First-principles data

| Crystal | Symmetry | Case | Functional | Remark | Result | experimental value |
|---|---|---|---|---|---|---|
| CrB-type niobium monoboride | - | (001) biaxial strain, ε = +0.8% | SevenNet-0 (machine-learned potential) | - | volume 11.7 Å³ per atom | unstrained NbB (Cmcm): volume = 11.39 Å³/atom (diffraction) |
| Cs2AgTlCl5F | I4mm | - | r²SCAN | - | mean electron effective mass 0.28 electron masses | - |
| Pb2ZnSSe2 | P-3m1 | - | HSE | - | calculated smallest direct gap 0.791 eV | - |
| CaYPt4Zn2 | P-6m2 | - | N12 | - | formation energy -0.72 eV per atom | - |
| TiWPtAl3 | Amm2 | ε_[010] = -1%, uniaxial | r²SCAN | - | calculated band gap 0.00 eV | - |
| IrAsO4 | I41md | - | rMS-RPBEl | - | density of states within about 0.4 eV of the Fermi level 0.343 states/eV per atom; spin polarisation near the Fermi level -14.44 %; largest spin moment on one atom 0.157 μB | - |
| CsHO | Cmc21 | lattice parameters set to RbHO values | GW (G0W0 from HSE06) | - | calculated smallest direct gap 6.359 eV | - |
| ordered LiBa0.5Sr0.5P | P-3m1 | - | GGA-PBEsol | doubtful | mean electronic relative permittivity 8.844; long-wavelength refractive index (mean over directions) 2.974 | - |
| tin(II) sulfide | Cmc21 | - | rev-vdW-DF2 | - | calculated smallest direct gap 0.917 eV | SnS (orthorhombic puckered-layer (Pmcn), Pnma): smallest direct gap = 1.28 eV (300 K, polarized reflection/transmission) |
| LaZr3N4 | Cmmm | - | HSE | - | calculated band gap 0.00 eV | - |
| ZnTeO4 | P2/c | +1.2% biaxial strain in the (010) plane | r2SCAN+D3(BJ)-ATM+SOC | - | energy relative to the unstrained cell 2.762 meV/atom; mean in-plane stress, positive in tension 3.315 GPa | - |
| TiOsCoGa | F-43m | - | WC | - | density of states within about 0.2 eV of the Fermi level 0.259 states/eV per atom; mean Fermi velocity 2.166 10⁵ m/s | - |
| Mg3YCu4 | P4/mmm | - | GGA-PBEsol | - | elastic constant C33 104.2 GPa; elastic constant C44 37.47 GPa; Poisson's ratio (Hill average) 0.317; longitudinal speed of sound in a polycrystal 4.744 km/s; transverse speed of sound in a polycrystal 2.454 km/s; elastic Debye temperature 320.8 K | - |
| Rb2Cd2F4BrCl | I4mm | - | r²SCAN | without LO-TO splitting | highest zone-center phonon frequency 426 cm⁻¹ | - |
| Mg3Zn4Te7 | R3m | - | GGA-PBEsol | - | elastic constant C13 27.32 GPa; elastic constant C33 78.87 GPa; elastic constant C44 12.82 GPa; Poisson's ratio (Hill average) 0.329; longitudinal speed of sound in a polycrystal 3.674 km/s; transverse speed of sound in a polycrystal 1.854 km/s | - |
| ordered Rb0.5Cs0.5AgAuP | C2 | - | rev-vdW-DF2 | - | hole mass (harmonic mean over directions) 0.305 m_e; energy of mixing from RbCsAu4P2 and RbCsAg4P2 in the I-4m2 structure -8.270 meV/atom | - |
| Na2LiTaO4 | Cm | - | BLYP | doubtful | mean electron effective mass 1.15 electron masses | - |
| magnesium sulphate | Cmcm | P = 2.5 GPa | r2SCAN50 | - | calculated band gap 11.77 eV | - |
| ZrNbN2 | P4/mmm | shear strain of +1.12% between the [110] and [001] directions | WC | - | density of states within about 0.2 eV of the Fermi level 0.451 states/eV per atom; mean Fermi velocity 8.269 10⁵ m/s | - |
| Mg6LaSc | P4/mmm | - | BLYP | - | volume 25.1 Å³ per atom | - |
| h-boron nitride | P63/mmc | shear strain of +4.5% between the [0001] and [1-100] directions | HSE | - | calculated band gap 5.49 eV | unstrained BN (hexagonal, P63/mmc): band gap = 6.4 eV (approximate) |
| Ba2NF | R-3m | - | r²SCAN | - | calculated band gap 1.20 eV | - |
| BaMgAg2In | I-4m2 | - | PET-MAD-S 1.6 (machine-learned potential) | - | lowest optical phonon at the zone centre (negative if imaginary) 71.81 cm⁻¹ | - |
| ordered Ga0.2Al0.8As0.8Sb0.2 | Imm2 | lattice parameters set to InAl4As4Sb values | DD-r2SCANH | - | calculated band gap 1.80 eV | - |
| ZrPtNi4 | F-43m | P = 7.5 GPa | DFT-LDA | - | volume 11.9 Å³ per atom | - |
| Ga2Al4PNAs4 | Cm | shear strain of +3% between the [001] and [010] directions | PET-MAD-S 1.6 (machine-learned potential) | without LO-TO splitting | highest zone-center phonon frequency 594 cm⁻¹ | - |
| Pb2SSe | I-42d | - | GGA-PBEsol | doubtful | mean electron effective mass 0.46 electron masses | - |
| Ca2NiPtN | P4/mmm | - | PET-OMat-S (machine-learned potential) | without LO-TO splitting | highest zone-center phonon frequency 869 cm⁻¹ | - |
| BSiSbN4 | R3 | - | GGA-PBEsol | - | formation energy -0.37 eV per atom | - |
| alpha-trisilicon tetranitride | P31c | +4.5% (11-20) biaxial strain, out-of-plane dimension fixed | r²SCAN | - | static dielectric constant 8.2 | unstrained Si3N4 (α, P31c): static permittivity = 7.68 (CVD, at 35 GHz, density 3.15 g/cm3) |
| ordered LiTlS0.5Se1.5 | C2 | - | optB88-vdW | - | formation energy -0.67 eV per atom | - |
| LiYTe2 | P4/mmm | - | r²SCAN | - | formation energy -1.46 eV per atom | - |